ordered CaAuP0.5Sb0.5 (P3m1), at 4 GPa / HSE06 (remark: without LO-TO splitting) / highest-frequency Γ mode without LO–TO splitting 241 cm⁻¹
HgPbS2 (P3m1) / PET-OMAD-S (machine-learned potential) (remark: without LO-TO splitting) / highest-frequency Γ mode without LO–TO splitting 270 cm⁻¹
Mo2NbSe2Te4 (P3m1), (0001)-plane biaxial strain: -4.5%, cell clamped out of plane / r2SCAN / mean density of states in a window of roughly ±0.2 eV centred on EF 0.429 states/eV per atom
Al2MoNb (P4/mmm) / HSE06 / mean density of states in a window of roughly ±0.2 eV centred on EF 0.496 states/eV per atom / average Fermi velocity 6.244 10⁵ m/s
LaCo2Al (R-3m) / PBEsol (remark: doubtful: it relaxed to a cell whose proportions differ from the given one's by over 8%) / stiffness matrix element C12 76.61 GPa / stiffness matrix element C13 49.41 GPa / stiffness matrix element C33 127.2 GPa / stiffness matrix element C44 26.52 GPa / maximum local spin moment 0.554 μB / Hill-averaged Poisson ratio 0.312
Fe5Zr (F-43m), at 5 GPa / r2SCAN / magnetization M 1.94 μ_B/atom
Cl6Cs2IrTl (Fm-3m) / LDA / formation enthalpy -1.43 eV atom⁻¹
löllingite-type As2Ru / r2SCAN / calculated Eg 0.57 eV; vs experiment: band gap = 0.69 eV (powder, temperature-dependent resistivity)